Simulation summary

At the HSE06 hybrid DFT level, chalcopyrite copper gallium telluride (+1% [100] uniaxial strain) (remark: without LO-TO splitting) shows a top optical phonon of 208 cm-1.

At the HSE06 hybrid DFT level, RhNiMg2 (P4/mmm) (remark: without LO-TO splitting) shows a top optical phonon of 337 cm-1.

At the GGA-PBEsol level, In6PSb5 (C222) (at 1 GPa) (remark: without LO-TO splitting) shows a top optical phonon of 293 cm-1.

According to GGA-PBEsol, Ti4SbN2S (P-6m2) (remark: without LO-TO splitting) has a top optical phonon of 585 cm-1.

At the GGA-PBEsol level, RbK4AuP2 (R-3m) (remark: without LO-TO splitting) shows a top optical phonon of 308 cm-1.

According to HSE06 hybrid DFT, ScTaP2 (R-3m) (remark: without LO-TO splitting) has a top optical phonon of 386 cm-1.

According to GGA-PBEsol, Au2Ga2S3Se (C2) (keeping the Ag2Ga2S3Se lattice) (remark: without LO-TO splitting) has a top optical phonon of 340 cm-1.

According to HSE06 hybrid DFT, Ni3Al2Bi (P-6m2) (remark: without LO-TO splitting) has a top optical phonon of 315 cm-1.

At the SevenNet-0 (machine-learned potential) level, NiIn4Cu2 (I4/mmm) (remark: without LO-TO splitting) shows a top optical phonon of 197 cm-1.

At the r2SCAN+rVV10 level, GeBi2Te4 (R-3m) (-0.5% uniaxial strain along [0001]) (remark: without LO-TO splitting) shows a top optical phonon of 153 cm-1. In experiments on unstrained GeBi2Te4 (R-3m), the highest zone-centre phonon is 152 cm⁻¹ (single crystal, 300 K, Raman scattering).

At the r2SCAN meta-GGA level, YSc3Al2N6 (P2/m) (remark: without LO-TO splitting) shows a top optical phonon of 734 cm-1.

At the GGA-PBEsol level, TiW2NbC4 (Pmm2) (remark: without LO-TO splitting) shows a top optical phonon of 691 cm-1.

According to r2SCAN meta-GGA, NiAuCu2 (R3m) (remark: without LO-TO splitting) has a top optical phonon of 263 cm-1.

According to rev-vdW-DF2, In2TeS4 (C2/m) (remark: without LO-TO splitting) has a top optical phonon of 332 cm-1.

At the HSE06 hybrid DFT level, GaB3As3Bi (P3m1) (remark: without LO-TO splitting) shows a top optical phonon of 673 cm-1.

At the PET-OMat-S (machine-learned potential) level, eta-Hf3N2 (R-3m) (remark: without LO-TO splitting) shows a top optical phonon of 481 cm-1.

At the DFT-LDA level, Ba2P (Fm-3m) (remark: without LO-TO splitting) shows a top optical phonon of 196 cm-1.

According to GGA-PBEsol, trisodium vanadate (I-42m) (remark: without LO-TO splitting) has a top optical phonon of 822 cm-1.

According to GGA-PBEsol, BiInSb2Te6 (Imm2) (remark: without LO-TO splitting) has a top optical phonon of 138 cm-1.

According to GGA-PBEsol, RbNaCdF6 (P312) (remark: doubtful: a missing or small moment may come from starting with too little spin, or none; without LO-TO splitting) has a top optical phonon of 446 cm-1.

At the r2SCAN+rVV10 level, bismuth tribromide (C2/m) (remark: without LO-TO splitting) shows a top optical phonon of 167 cm-1.

At the GGA-PBEsol level, Ni2Te (P63/mmc) (remark: without LO-TO splitting) shows a top optical phonon of 237 cm-1.

According to r2SCAN meta-GGA, In3BP2Sb2 (Cm) (remark: without LO-TO splitting) has a top optical phonon of 537 cm-1.

According to rVV10, germanium monoselenide (R-3m) (+2.4% shear deformation between [1-100] and [11-20]) (remark: without LO-TO splitting) has a top optical phonon of 239 cm-1. Experiment gives unstrained GeSe (gamma, hexagonal layered, P63mc) a highest zone-centre phonon of 269 cm⁻¹ (Raman spectroscopy).

According to vdW-DF3-opt2, In2NP (P3m1) (remark: without LO-TO splitting) has a top optical phonon of 510 cm-1.

According to r2SCAN meta-GGA, Ca2AuGa (Fm-3m) (remark: without LO-TO splitting) has a top optical phonon of 201 cm-1.

At the SOGGA11 level, K2AgIrCl6 (P-3m1) (remark: without LO-TO splitting) shows a top optical phonon of 310 cm-1.

According to HSE06 hybrid DFT, CsCl-type RhIn ((001)-plane biaxial strain: -3%) (remark: without LO-TO splitting) has a top optical phonon of 185 cm-1.

At the SevenNet-0 (machine-learned potential) level, Pb3Si5 (I-42m) (on the lattice of Sn3Si5) (remark: without LO-TO splitting) shows a top optical phonon of 456 cm-1.

At the GGA-PBEsol level, YRhTe (F-43m) (remark: without LO-TO splitting) shows a top optical phonon of 188 cm-1.

According to GGA-PBEsol, CaTiN2 (Pmmn) (remark: without LO-TO splitting) has a top optical phonon of 830 cm-1.

According to vdW-DF, rock-salt yttrium mononitride (Fm-3m) ((001)-plane biaxial strain: +1%) (remark: without LO-TO splitting) has a top optical phonon of 207 cm-1.